Calculated properties

With GGA-PBE, we obtain for the neutral Si vacancy (V_Si) in silicon carbide [I4/mmm] (under +2% of biaxial strain in the (001) plane, 32-atom cell) a DOS near E_F (about ±0.4 eV) of 0.249 states/eV per atom.
Calculations on rock-salt strontium oxide(110) surface [Fm-3m] (5.4 Å film) with HSE06@PBE yield an E_vac − E_CBM of 1.55 eV. Experimentally, SrO (Fm-3m) has an electron affinity of 1 eV.
With GGA-PBEsol, we obtain for AlYN2 [P3m1] a lattice parameter a of 3.459 Å, a cell parameter along the c axis of 5.436 Å, a mass per unit volume of 4.241 g/cm3, a nearest-neighbor distance averaged over all atoms of 1.977 Å and a minimum nearest-neighbour distance of 1.857 Å.
Calculations on the neutral Na vacancy (V_Na) (site 1 of 3) in GdNa3Br6 [R3] (30-atom cell) with GGA-PBE yield a mean radial displacement of the defect's first coordination shell (positive outward) of 0.082 Å and a maximum host-atom displacement of 0.173 Å.
Calculations on a neutral S-on-Se antisite (S_Se) in PdSeS [Pca2_1] (24-atom cell, from the pure elements) with SevenNet-0 (machine-learned potential) (remark: doubtful: it includes the strain energy of another functional's geometry) yield an E_form of 0.02 eV.
Calculations on Mo2WNb2 [R-3m] with GGA-PBEsol yield a V/N of 16.2 Å³ per atom.
Calculations on ordered GaAl0.5In0.5S3 [R3] with GGA-PBEsol yield a directionally averaged hole effective mass (harmonic mean) of 0.600 m0, a Hill-averaged shear modulus G_H of 34.63 GPa, an E_VRH of 92.28 GPa, a largest normal-mode wavenumber at the simulation cell's Brillouin-zone center of 367.7 cm^-1, a GaAlS3–GaInS3 mixing energy (R-3 endmembers as reference) of 13.02 meV atom⁻¹ and a Poisson's ratio (Voigt–Reuss–Hill average) of 0.332.
With LDA, we obtain for a sheet of Y2GeI2 [R-3m] (3 layers) (remark: doubtful: the gap is so narrow that the bands may be crossed or inverted) a computed smallest direct gap of 0.405 eV.
With HSE06+D3(BJ), we obtain for HfZrSi2O8 [I-4] a computed energy gap of 6.16 eV.
With GGA-PBEsol, we obtain for the (110) surface of Se [Pbam] (7.2 Å film) (remark: doubtful) a DOS near E_F (about ±0.2 eV) of 0.445 states/eV per atom.
With vdW-DF-C09, we obtain for ordered K0.5Na0.5ZnF3 [Fm-3m] a Hill-averaged shear modulus G_H of 38.78 GPa, an E_VRH of 100.5 GPa, a largest normal-mode wavenumber at the simulation cell's Brillouin-zone center of 537.0 cm^-1, a Poisson's ratio (Voigt–Reuss–Hill average) of 0.296, an isotropic aggregate V_P of 5.875 km s⁻¹ and a transverse wave speed c_T in a polycrystalline solid of 3.161 km s⁻¹.
Calculations on Mg2SrCO [P3m1] with GGA-PBEsol yield a lattice parameter a of 3.735 Å, a cell parameter along the c axis of 6.405 Å, a mass per unit volume of 3.524 g/cm3, a nearest-neighbor distance averaged over all atoms of 2.316 Å and a minimum nearest-neighbour distance of 2.226 Å.
With GGA-PBE, we obtain for the (010) surface of Al2GaAs3 [Imm2] (18.3 Å film) a specific surface energy of 0.74 J/m2.
With GGA-PBEsol, we obtain for a neutral O vacancy (site 4 of 4) in Mg5ZnO6 [Cmmm] (24-atom cell) a mean radial displacement of the defect's first coordination shell (positive outward) of -0.033 Å and a maximum host-atom displacement of 0.262 Å.
With LDA, we obtain for rhombohedral bismuth triiodide [R-3] a V/N of 40.4 Å³ per atom. Experimentally, it has a volume of 42.23 Å³/atom (diffraction).
Calculations on VS2O8 [R3] with GGA-PBE yield a highest spin magnetic moment among all atomic sites of 1.035 μ_B.
With PBE+D3(BJ), we obtain for a sheet of TaMoSe4 [Pmmn] (3 layers) an energy of cleavage of 0.61 J/m2.
Calculations on the neutral Li vacancy (V_Li) in LiInO [Cmmm] (under -0.8% of biaxial strain in the (110) plane (on the ordered crystal's own axes), 24-atom cell) with WC yield a DOS near E_F (about ±0.4 eV) of 0.193 states/eV per atom.
With GGA-PBE, we obtain for an Au-for-Ni substitution (Au_Ni) in perovskite potassium nickel trifluoride (1 in 6) a lattice parameter a of 4.122 Å, a mean dopant-site bond length (CN = 6) of 2.293 Å and a relative change in mean atomic volume of 4.885 %.
With GGA-PBE, we obtain for GaInNAs [Pm] a heat of formation of 0.00 eV/atom.
Calculations on BAlAsBi(11-20) surface [R3m] (7.9 Å film) with HSE06@PBE yield a computed smallest direct gap of 1.387 eV.
Calculations on the (11-20) surface of ZrNbC2 [R-3m] (6.4 Å film) with MACE-MPA-0 (machine-learned potential) yield a specific surface energy of 2.82 J/m2.
Calculations on an In-for-Si substitution (In_Si) in HgSiN2 [R3m] (1 in 7) with SCAN (remark: doubtful: the average over energy may be far from the value at the Fermi level itself, and can even change the other way) yield a DOS near E_F (about ±0.4 eV) of 0.192 states/eV per atom.
Calculations on a vanadium-for-W substitution in tetragonal tungsten disilicide [I4/mmm] (under -2.4% of biaxial strain in the (001) plane, 1 in 9) with RPBE yield a DOS near E_F (about ±0.4 eV) of 0.178 states/eV per atom.